First-principles data

HfSe4 (space group P4/mcc, No. 124) by PET-OMAD-S (machine-learned potential) → bulk modulus 42 GPa
CdS3Sn2 (space group Imm2, No. 44), atomically thin sheet, 1 layer by r²SCAN+rVV10 (remark: doubtful: it relaxed to a cell whose proportions differ from the given one's by over 8%) → valence band maximum below the vacuum level 5.02 eV
AgCaCuSi2(1 0 0) slab (space group I-4m2, No. 119), 6.2 Å film by HSE (remark: doubtful) → work function 4.01 eV
Bi4Si3O12 (space group I-43d), Au substituting for Bi, 1 in 8 by HSE → calculated largest energy gap near the Fermi level 2.830 eV, calculated E_gap (HOMO-LUMO) 2.830 eV [observed: undoped Bi4Si3O12 (I-43d): optical gap = 4.35 eV (single crystal, transmission cut-off wavelength)]
Au2CuSc3(1 0 1) slab (space group P4/mmm, No. 123), 12.6 Å film by r²SCAN → average DOS within approximately ±0.2 eV of the Fermi level 0.608 states/eV per atom
CsI2 (space group C2/m, No. 12) by PET-OMAD-S (machine-learned potential) → cell volume per atom 54.1 Å^3/atom
Cu2MnS4Si (space group I-42m, No. 121), neutral Mn-site vacancy, 32-atom cell by r²SCAN → average outward displacement of the defect's nearest neighbors -0.128 Å, displacement d_max of the most displaced host atom 0.132 Å
AuCuS4 (space group P2/c, No. 13) by HSE → average bond length from Cu to its 4 closest atoms 2.353 Å